AgZn2GaO4 (I-42m, #121)
functional: HSE
calculated E_g (direct): 1.94 eV

CuAl5S8 (F-43m)
functional: HSE
calculated E_g (direct): 2.51 eV

PbDy2Te4 (P2/m)
functional: HSE
remark: 4f levels left out
calculated E_g (direct): 1.74 eV

In5P3S3 (Pmm2, #25)
functional: HSE
calculated E_g (direct): 1.73 eV
calculated electronic band gap E_g with SOC included: 1.73 eV

CdZn4Se5 (I-4m2, #119)
functional: HSEsol
calculated E_g (direct): 2.05 eV
calculated electronic band gap E_g with SOC included: 1.91 eV
ρ_calc: 5.45 g/cc
E_hull (compound itself excluded from the hull): 8 meV per atom
measured: Cd0.2Zn0.8Se (alloy, zincblende, F-43m): band gap 2.37 eV (film, 300 K, spectroscopic ellipsometry)

NaFe2Mo3O12 (P-1)
functional: r2SCAN+U
calculated E_g (direct): 0.72 eV

BaAs2 (Pc, #7)
functional: HSE
calculated E_g (direct): 0.85 eV

AgZn2InS4 (I-42m)
functional: HSE
calculated E_g (direct): 2.18 eV

Al2S3 (R-3c)
functional: HSE
calculated E_g (direct): 3.70 eV
measured: Al2S3 (P61): band gap 4.1 eV

MgZr2O5 (Cmcm, #63)
functional: HSE
calculated E_g (direct): 6.16 eV

Zr(SO4)2 (Pnma, #62)
functional: HSE
calculated E_g (direct): 5.51 eV

Tl3GeTe3 (P-1, #2)
functional: HSE
calculated E_g (direct): 1.24 eV

TiSnO4 (Cmmm, #65)
functional: HSE
calculated E_g (direct): 3.40 eV
calculated electronic band gap E_g with SOC included: 3.40 eV

MgCd2Te3 (Imm2, #44)
functional: HSE
calculated E_g (direct): 2.06 eV
ρ_calc: 5.02 g/cc
E_hull (compound itself excluded from the hull): 3 meV per atom

chalcopyrite AgInS2
functional: HSE06+D3
calculated E_g (direct): 1.56 eV
ρ_calc: 5.02 g/cc
E_hull (compound itself excluded from the hull): -17 meV per atom
measured: band gap 1.9 eV (chalcopyrite, 298 K, low-temperature form), density 5 g/cm³ (chalcopyrite, low-temperature form)

CdIn2S4 (P-3m1, #164)
functional: HSE06+D3
calculated E_g (direct): 0.63 eV
ρ_calc: 4.71 g/cc
E_hull (compound itself excluded from the hull): 162 meV per atom
measured: CdIn2S4 (Fd-3m): smallest direct gap 2.5 eV (300 K, reflectivity); CdIn2S4 (cadmoindite, Fd-3m): density 4.85 g/cm³

AgCuAl2Te4 (I-4)
functional: HSE
calculated E_g (direct): 2.08 eV
calculated electronic band gap E_g with SOC included: 1.86 eV

LaZnPO (P4/nmm)
functional: r²SCAN
calculated E_g (direct): 0.91 eV
measured: band gap 1.5 eV (approximate)

BaSnSi3O9 (P-6c2, #188)
functional: HSE
calculated E_g (direct): 6.02 eV
calculated electronic band gap E_g with SOC included: 5.80 eV

SrLu2O4 (Cmcm)
functional: HSE
calculated E_g (direct): 4.81 eV

MgHg2CdSe4 (I-42m, #121)
functional: HSE
calculated E_g (direct): 1.13 eV

K2LiGaAs2 (Cmce, #64)
functional: HSE
calculated E_g (direct): 1.58 eV

FeSi-type OsSi
functional: HSE
calculated E_g (direct): 1.20 eV
ρ_calc: 13.62 g/cc
E_hull (compound itself excluded from the hull): -42 meV per atom
measured: band gap 0.34 eV (direct), density 13.704 g/cm³ (X-ray)

NdPO4 (P6222, #180)
functional: HSE
remark: 4f levels left out
calculated E_g (direct): 7.03 eV
calculated electronic band gap E_g with SOC included: 7.02 eV

AgAlS2 (P3m1, #156)
functional: HSE
calculated E_g (direct): 2.94 eV
measured: AgAlS2 (I-42d): band gap 3.19 eV (single crystal, 300 K, thermoreflectance)

CuAu-ordered InGaSb2
functional: HSEsol
calculated E_g (direct): 0.43 eV
calculated electronic band gap E_g with SOC included: 0.17 eV
ρ_calc: 5.75 g/cc
E_hull (compound itself excluded from the hull): 17 meV per atom
measured: Ga0.5In0.5Sb (alloy, F-43m): band gap 0.43 eV

Hg2ZnS3 (Imm2, #44)
functional: HSE
calculated E_g (direct): 1.11 eV
calculated electronic band gap E_g with SOC included: 1.11 eV

Cs3ErO3 (C2/m, #12)
functional: HSE
remark: 4f levels left out
calculated E_g (direct): 3.72 eV
calculated electronic band gap E_g with SOC included: 3.70 eV

Fe-langasite Ba3Fe3SbSi2O14
functional: r2SCAN+U
calculated E_g (direct): 3.12 eV
calculated electronic band gap E_g with SOC included: 2.92 eV

NaBaSbS3 (P21/c, #14)
functional: HSE
calculated E_g (direct): 2.77 eV
calculated electronic band gap E_g with SOC included: 2.72 eV

Ca2CdO3 (P-3m1, #164)
functional: HSE
calculated E_g (direct): 4.20 eV
calculated electronic band gap E_g with SOC included: 3.91 eV

Mg2Ga2SeS4 (P-3m1, #164)
functional: HSE06+D3
calculated E_g (direct): 1.51 eV
calculated electronic band gap E_g with SOC included: 1.36 eV
ρ_calc: 3.67 g/cc
E_hull (compound itself excluded from the hull): 38 meV per atom